TASK predicts that a (100) slab of BaGaAlTe4 (about 8 Å thick (on the ordered crystal's own axes), with Se for the outermost Te) has a CBM depth below vacuum of 2.66 eV.

r²SCAN predicts that the In2TiF6 (010) surface (C2/m, No. 12) (3.8 Å film) has a CBM depth below vacuum of 4.11 eV.

PBEsol predicts that the rock salt tin selenide (110) surface (Fm-3m, No. 225) (8.4 Å film) has a CBM depth below vacuum of 3.95 eV. In the lab, SnSe (orthorhombic (GeS-type, Pnma)) shows an electron affinity of 4.03 eV ((100) face, photoemission plus optical absorption).

rev-vdW-DF2 predicts that the trirutile-type lithium hexafluorogermanate (101) surface (8.1 Å film) has a CBM depth below vacuum of 2.80 eV.

SCAN+rVV10 predicts that the ordered Mg0.5Hg0.5S (010) surface (Cm, No. 8) (4.1 Å film) has a CBM depth below vacuum of 3.87 eV.

LDA predicts that the CdZn2SSe2 (100) surface (I-4m2, No. 119) (6.0 Å film) has a CBM depth below vacuum of 3.96 eV.

HSE06 predicts that a substitutional phosphorus impurity at the nitrogen site (P_N) (site 1 of 3) in a sheet of CuB2C8N8 (copper(II) tetracyanoborate) (1 in 8) (remark: doubtful) has a CBM depth below vacuum of 4.02 eV.

PBEsol gives the HgZn4S3Te2 (010) surface (Cm, No. 8) (8.1 Å film) a CBM depth below vacuum of 3.85 eV.

r²SCAN+rVV10 predicts that the Ga3NP2 (010) surface (Imm2, No. 44) (5.5 Å film) has a CBM depth below vacuum of 4.92 eV.

PBEsol gives the InGa4P2Sb3 (11-20) surface (R3m, No. 160) (6.3 Å film) a CBM depth below vacuum of 4.74 eV.

vdW-DF2 predicts that a 2D form of SnPtSSe3 (Cm, No. 8) (2 layers) (remark: doubtful) has a CBM depth below vacuum of 5.60 eV.

r²SCAN+D4 gives a (001)-oriented surface of Sr2SiO4 (strontium orthosilicate) (Fddd, No. 70) (6.4 Å film) a CBM depth below vacuum of 2.04 eV.

r²SCAN predicts that the V2Cr2GaSe8 (110) surface (Imm2, No. 44) (10.1 Å film) has a CBM depth below vacuum of 5.05 eV.

HISS predicts that a neutral Bi-on-S antisite in a sheet of Bi2S2Se (35-atom cell) (remark: doubtful) has a CBM depth below vacuum of 6.36 eV.

r²SCAN+SOC predicts that a (110)-oriented surface of HgF2 (mercuric fluoride) (Fm-3m, No. 225) (21.5 Å film) has a CBM depth below vacuum of 6.15 eV.

PBEsol predicts that the Rb2NaLaF6 (100) surface (I4/m, No. 87) (12.7 Å film) has a CBM depth below vacuum of 1.66 eV.

HISS predicts that a 2D form of MnNi2S6 (C2/m, No. 12) (1 layer) has a CBM depth below vacuum of 5.42 eV.

HSE06 gives the (010) surface of Al5P2As2Sb (Cm) (8.0 Å film) a CBM depth below vacuum of 4.08 eV.

HSE06 gives the Be4CdTe5 (100) surface (I-4m2, No. 119) (8.1 Å film) a CBM depth below vacuum of 3.26 eV.

HISS predicts that the Ca2SnTe3 (010) surface (Immm, No. 71) (9.5 Å film) has a CBM depth below vacuum of 3.18 eV.

LDA predicts that the (010) surface of CaZrO3 (Cmcm) (15.5 Å film) has a CBM depth below vacuum of 1.54 eV.

HISS predicts that the (001) surface of GaAlP2 (P21/m) (6.4 Å film) has a CBM depth below vacuum of 2.86 eV.

r²SCAN+rVV10 gives the (010) surface of Pb2CdS2Se (P1) (8.4 Å film) a CBM depth below vacuum of 3.53 eV.

HISS+SOC predicts that the (100) surface of Na2UO4 (Pbam) (5.7 Å film) (remark: doubtful: the k-points may have missed a band edge, or a crossing of bands) has a CBM depth below vacuum of 2.21 eV.

r²SCAN gives the Mg2CdSe2Te (100) surface (Cmc2_1, No. 36) (13.0 Å film) a CBM depth below vacuum of 3.38 eV.

optPBE-vdW gives the BaYb2NiO5 (100) surface (Immm, No. 71) (3.7 Å film) (remark: 4f levels left out) a CBM depth below vacuum of 3.04 eV.

PBEsol gives the beta-zinc molybdate (110) surface (3.6 Å film) a CBM depth below vacuum of 4.45 eV.

HSEsol predicts that a neutral chlorine vacancy (V_Cl) in a sheet of AsSeCl (36-atom cell) (remark: doubtful) has a CBM depth below vacuum of 4.97 eV.

r²SCAN gives the Mg2ZnN2 (100) surface (C2/m, No. 12) (18.5 Å film) a CBM depth below vacuum of 3.43 eV.

r²SCAN predicts that a sheet of Zr4S7Se has a CBM depth below vacuum of 5.25 eV.

r²SCAN gives a 2D form of UO2Cl a CBM depth below vacuum of 5.88 eV.

HSE06 gives the (11-20) surface of YCuSe2 (P3m1) (6.1 Å film) a CBM depth below vacuum of 3.19 eV.